Calculated properties

w-boron nitride, -4.5% strain applied along the [11-20] axis
functional: r2SCAN meta-GGA
cell volume per atom: 5.7 A^3/atom
experiment: unstrained BN (F-43m): volume 5.91 Å³/atom (diffraction)

Al3HfNiRh2Ti2 in No. 38
functional: HSE06 hybrid DFT
cell volume per atom: 15.1 A^3/atom

CClF3 (R-13) in No. 36, under 4 GPa pressure
functional: HSE06+D3
cell volume per atom: 13.1 A^3/atom

AgAsCaO4 in No. 82
functional: DFT (PBEsol)
cell volume per atom: 17.2 A^3/atom

cubic BaFeO3 in No. 221, under 6 GPa pressure
functional: WC
cell volume per atom: 11.5 A^3/atom
experiment: BaFeO3 (R3m) at ambient pressure: volume 13.08 Å³/atom (293 K, diffraction)

Ba3GaO in No. 221
functional: TPSS
cell volume per atom: 31.8 A^3/atom

CdIr5 in No. 123
functional: HSE06 hybrid DFT
cell volume per atom: 14.8 A^3/atom

CdHgO2 in No. 123
functional: PET-OMAD-S (machine-learned potential)
cell volume per atom: 13.5 A^3/atom
experiment: CdHgO2 (C2/m): volume 15.04 Å³/atom (diffraction)

As3In5NSb in No. 160
functional: SevenNet-0 (machine-learned potential)
cell volume per atom: 27.8 A^3/atom

Au2Ba2Sn in No. 71
functional: MACE-MPA-0 (machine-learned potential)
cell volume per atom: 31.4 A^3/atom

Al3GaHf2 in No. 166
functional: DFT (PBEsol)
cell volume per atom: 16.7 A^3/atom

GaIrS in No. 31
functional: r2SCAN meta-GGA
cell volume per atom: 16.3 A^3/atom

AlNi2Sr in No. 166
functional: HSE06 hybrid DFT
cell volume per atom: 19.6 A^3/atom

BeS2Zn in No. 115
functional: r2SCAN meta-GGA
cell volume per atom: 16.9 A^3/atom

Mg4Au3Ga in P4/mmm
functional: SevenNet-l3i5 (machine-learned potential)
cell volume per atom: 18.3 A^3/atom

C3Mo3Ta2V in No. 156
functional: DFT-LDA
cell volume per atom: 12.2 A^3/atom

cubic BZO
functional: DFT (PBEsol)
cell volume per atom: 14.6 A^3/atom
experiment: volume 14.73 Å³/atom (diffraction)

HgSn2Te4Zn in No. 12
functional: SOGGA
cell volume per atom: 27.0 A^3/atom

K2Na2SSe in No. 99
functional: vdW-DF-cx
cell volume per atom: 27.6 A^3/atom

Au2CuIn2Sb in No. 115
functional: r2SCAN meta-GGA
cell volume per atom: 22.4 A^3/atom

Ti4SnC2Se in P-6m2
functional: TPSS
cell volume per atom: 14.2 A^3/atom

Cu7Ag in Fm-3m
functional: MACE-MPA-0 (machine-learned potential)
cell volume per atom: 12.9 A^3/atom

Al2As2In3Sb3 in No. 160, under 1.5 GPa pressure
functional: DFT (PBEsol)
cell volume per atom: 28.9 A^3/atom

GeK4P4Si in No. 23, -2% strain applied along the [001] axis
functional: r2SCAN meta-GGA
cell volume per atom: 27.5 A^3/atom

Cu2GeHgS2Te2 in No. 5, -1% biaxial strain parallel to (010)
functional: HISS
cell volume per atom: 23.7 A^3/atom

F8Ga2Ta in No. 12
functional: r2SCAN+rVV10
remark: doubtful: two programs disagree under rVV10
cell volume per atom: 13.9 A^3/atom

Mg8SSeTe6 in No. 6
functional: PET-OMat-S (machine-learned potential)
cell volume per atom: 31.8 A^3/atom

MgCdSSe in R3m
functional: PET-OMAD-S (machine-learned potential)
cell volume per atom: 25.3 A^3/atom

BaPb4S6Sn in No. 12
functional: WC
cell volume per atom: 26.8 A^3/atom

Ru2IrAg in Pmmm
functional: optB88-vdW
cell volume per atom: 15.0 A^3/atom

KO4TaTl2 in No. 8, -1.5% biaxial strain parallel to (001)
functional: r2SCAN meta-GGA
cell volume per atom: 20.8 A^3/atom

GeSi7 in No. 8, -1.6% biaxial strain parallel to (001)
functional: LC-ωPBE
cell volume per atom: 19.4 A^3/atom